Computed values

With LAK, we obtain for aluminum phosphide (Pbam, no. 55) a V/N of 21.2 Å3/atom. Calculations on Y2Cu9O12 (P42/mmc) with r²SCAN+U yield a V/N of 11.1 Å3/atom. With r2SCAN, we obtain for O$_4$Zn$_2$Zr (Pbcn, no. 60) a V/N of 12.1 Å3/atom. Calculations on BaCaPd2O5 (barium calcium palladium oxide) (P21, No. 4) with r2SCAN yield a V/N of 15.0 Å3/atom. Calculations on Ag$_3$Sb (I4/mmm, no. 139) with r²SCAN+rVV10 yield a V/N of 19.1 Å3/atom. As measured, Ag3Sb (Pmm2) has a volume of 18.93 Å³/atom (diffraction). Calculations on SrCuGaP2 (Imma) with r2SCAN yield a V/N of 19.4 Å3/atom. With r²SCAN+U, we obtain for BaFe$_2$O$_6$Ti (C2/m, no. 12) a V/N of 12.9 Å3/atom. With r²SCAN+rVV10, we obtain for MoO$_6$SbSc (P$\bar{6}$m2, no. 187) a V/N of 16.2 Å3/atom. With r2SCAN, we obtain for HfLiLuNO$_5$Ta (P2$_1$, no. 4) a V/N of 12.4 Å3/atom. Calculations on C$_4$Co$_4$Cu (P$\bar{3}$m1, no. 164) with r2SCAN yield a V/N of 10.0 Å3/atom. With r²SCAN+rVV10, we obtain for Se$_7$Sn$_2$ (P$\bar{3}$1m, no. 162) a V/N of 25.7 Å3/atom. With r2SCAN, we obtain for SmCoSi (P4/nmm) a V/N of 18.4 Å3/atom. Calculations on CoGePd (Cmcm, no. 63) with r2SCAN yield a V/N of 13.7 Å3/atom. Calculations on In$_2$N$_4$SrZr (P$\bar{3}$m1, no. 164) with r2SCAN yield a V/N of 15.0 Å3/atom. Calculations on Al$_2$InO$_6$Ti (Pnnm, no. 58) with r²SCAN+U yield a V/N of 13.1 Å3/atom. Calculations on W4Si (I4/m) with r2SCAN yield a V/N of 15.1 Å3/atom.